Simulation summary

formula	symmetry	system	observed	functional	remark	result
chlorargyrite (silver chloride)	-	(001) surface plane, 11.2 Å film	-	DFT (PBEsol)	doubtful: it includes the strain energy of another functional's geometry	surface energy 0.2 J/m²
Hf-Ti compound HfTi3	Imm2	-	-	r2SCAN meta-GGA	-	volume 19 Å³ per atom
MgZnO2	Pmn21	Mn substituting for Zn, 1 in 8	-	DFT (PBEsol)	-	net spin moment of the cell 5.001 μB; largest spin moment on one atom 4.304 μB
Cu-Al compound Cu2Al3	P-3m1	(0001) surface plane, 5.1 Å film	-	DFT (PBE)	doubtful: the k-mesh, or the interpolation on it, may be too coarse	density of states within about 0.2 eV of the Fermi level 0.354 states/eV per atom
WMoS4 (tungsten molybdenum sulfide)	Pm	point defect W_Mo×, 36-atom cell, from the pure elements	-	r2SCAN+D3(BJ)	-	formation energy 0.2 eV
WTi5C6	C2/m	(100) surface, 6.4 Å film	-	r2SCAN meta-GGA	-	work function 4.0 eV
IrCo3GeSi3	R3	point defect v_Ir×, 32-atom cell, from the pure elements	-	DFT-LDA	doubtful: it includes the strain energy of another functional's geometry	formation energy 2.0 eV
nickel germanide (NiGe)	-	(001) surface slab, about 9 Å thick, with Al for the outermost Ge	-	DFT (PBEsol)	doubtful	density of states within about 0.2 eV of the Fermi level 0.412 states/eV per atom
Ta3CN2(010) surface	Amm2	4.6 Å film	-	DFT (PBEsol)	-	work function 4.4 eV
MnP-type palladium monosilicide(100) surface	Pnma	11.1 Å film	-	DFT (PBE)	doubtful: it includes the strain energy of another functional's geometry	surface energy 1.5 J/m²
TiPdGe (titanium palladium germanide)	P-62m	(10-10) surface plane, 13.2 Å film	-	DFT (PBE)	doubtful: it includes the strain energy of another functional's geometry	surface energy 1.5 J/m²
Ba2AgSb (barium silver antimonide)	Fm-3m	(110) surface plane, 8.7 Å film	-	DFT (PBEsol)	-	electron affinity 2.8 eV
L12 Cu3Au	-	-	volume = 13.08 Å³/atom (diffraction)	PET-OMAD-S (machine-learned potential)	-	volume 13 Å³ per atom
WMoN2	P3m1	-	-	DFT (PBEsol)	-	density of states within about 0.4 eV of the Fermi level 0.660 states/eV per atom
aluminum arsenide (AlAs)	-	(110) surface plane, 10.1 Å film	AlAs (F-43m): ionisation energy = 6 eV	r2SCAN meta-GGA	-	ionization potential 5.6 eV
Pd-Ni compound Pd3Ni	C2/c	(001) surface plane, 6.6 Å film	-	DFT (PBEsol)	-	work function 5.2 eV
Hf-Cd compound HfCd	P4/nmm	-	-	WC	doubtful	mean Fermi velocity 4.519 10⁵ m/s
SnSiO4(010) surface	Cmmm	12.9 Å film	-	DFT-LDA	-	electron affinity 6.0 eV
Be-Ta compound BeTa2	I4/mcm	point defect Be_Ta×, 24-atom cell, Ta-rich	-	DFT (PBE)	doubtful: it includes the strain energy of another functional's geometry	formation energy 2.0 eV
YAl4GaN6	C2	-	-	r2SCAN meta-GGA	-	formation energy -1.2 eV per atom
InGaSe2 (indium gallium selenide)	Pmn2_1	nanosheet, 2 layers	-	r2SCAN+D4	-	computed band gap 1.6 eV
AlGaN2 (aluminum gallium nitride)	P3m1	-	-	PBE+D3(BJ)	doubtful: it includes the strain energy of another functional's geometry	energy of mixing from AlN and GaN in the P63mc structure 9.191 meV/atom
gallium selenide (GaSe)	P6_3/mmc	-	GaSe (hexagonal): density = 5.03 g/cm³ (300 K)	DFT (PBE)	-	lattice constant a 3.827 Å; lattice constant c 6.756 Å; density 5.763 g/cm³; mean distance to the nearest neighbour 2.781 Å; shortest distance between two atoms 2.781 Å
ScGaN2 (scandium gallium nitride)	P4/mmm	-	-	WC	-	computed band gap 0.0 eV
Sc3In2N5 (scandium indium nitride)	C2/m	(110) surface plane, 9.1 Å film	-	DFT (PBE)	-	ionization potential 4.0 eV
Na6MnCl8 (sodium manganese chloride)	Fm-3m	-	-	PET-OMat-S (machine-learned potential)	-	shear modulus (Hill average) 12.20 GPa; Young's modulus (Hill average) 30.72 GPa; elastic constant C11 40.07 GPa; elastic constant C12 11.87 GPa; elastic constant C44 11.07 GPa; Poisson's ratio (Hill average) 0.259
Ge2SSe	Pmc2_1	nanosheet, 2 layers	Ge2SSe (alloy, Pnma): ionisation energy = 5.6 eV (XPS)	rev-vdW-DF2	doubtful	ionization potential 4.9 eV
aluminum nitride (AlN)	-	(10-10) surface plane, 16.2 Å film	AlN (P63mc): ionisation energy = 9.5 eV (air-exposed epitaxial film, unchanged after sputter and anneal, synchrotron ARUPS)	rSCAN	-	ionization potential 5.9 eV
Fe-Pt-Ni compound Fe3PtNi2	Cmmm	-	-	SevenNet-0 (machine-learned potential)	-	lowest optical phonon at the zone centre (negative if imaginary) 96.38 cm⁻¹
TiTaAl4	P2/m	(100) surface, 6.0 Å film	-	DFT-LDA	-	mean distance to the nearest neighbour 2.695 Å; distance between the film's outermost nuclei 4.302 Å; shortest distance between two atoms 2.642 Å
Mo4S7Se	P3m1	-	-	PBE+D3(BJ)	-	formation energy -1.0 eV per atom
delta-Al3Ni2(0001) surface	P-3m1	4.9 Å film	-	r2SCAN meta-GGA	doubtful	density of states within about 0.2 eV of the Fermi level 0.391 states/eV per atom